Simulation summary

HgCdS$_2$ (P3m1, trigonal) by PET-MAD-S 1.6 (machine-learned potential) → volume 26 Å3/atom
wurtzite ZnO (P63mc), +3.6% biaxial strain in the (0001) plane by DFT-PBEsol → volume 12 Å3/atom [experiment: unstrained ZnO (P63mc): volume 11.90 Å³/atom (293 K, diffraction)]
CdZnS2 (P-4m2) by MS2 → volume 22 Å3/atom
TiNbH$_4$ (P4/mmm, tetragonal) by DFT-PBEsol → volume 7 Å3/atom
Ti$_2$Ga (P6$_3$/mmc, hexagonal), -1.5% biaxial strain parallel to (0001) by MACE-MPA-0 (machine-learned potential) → volume 16 Å3/atom [experiment: unstrained Ti2Ga (P63/mmc): volume 16.15 Å³/atom (diffraction)]
cubic BAs, -3% biaxial strain parallel to (001) by GFN1-xTB (tight binding) → volume 13 Å3/atom [experiment: unstrained BAs (F-43m): volume 13.63 Å³/atom (diffraction)]
SrMg$_2$As$_2$ (P$\bar{3}$m1, trigonal) by r²SCAN+D4 → volume 25 Å3/atom
zinc-blende BeSe (F$\bar{4}$3m, cubic), at 5 GPa by DFT-r2SCAN → volume 16 Å3/atom
vacancy-ordered double perovskite Cs2SnCl6 (Fm-3m), at 3 GPa by PET-OMAD-S (machine-learned potential) → volume 26 Å3/atom [experiment: Cs2SnCl6 (Fm-3m) at ambient pressure: volume 30.78 Å³/atom (diffraction)]
RhIrAgCu (P3m1, trigonal) by PET-MAD-S 1.6 (machine-learned potential) → volume 14 Å3/atom
cubic diamond (C) by DFT-PBE → volume 6 Å3/atom [experiment: volume 5.67 Å³/atom (323 K, diffraction)]
InAl$_2$As$_3$ (P3m1, trigonal) by PET-OMAD-S (machine-learned potential) → volume 25 Å3/atom
wurtzite ZnTe (P6$_3$mc, hexagonal) by PET-MAD-S 1.6 (machine-learned potential) → volume 29 Å3/atom [experiment: volume 27.59 Å³/atom (diffraction)]
rock-salt CaS, at 1 GPa by PET-OMAD-S (machine-learned potential) → volume 22 Å3/atom [experiment: CaS (Fm-3m) at ambient pressure: volume 23.03 Å³/atom (diffraction)]
Janus SnSSe, +1% biaxial strain parallel to (0001) by PBEsol+D3(BJ) → volume 23 Å3/atom
rock-salt CsBr (Fm$\bar{3}$m, cubic) by DFT-PBEsol → volume 47 Å3/atom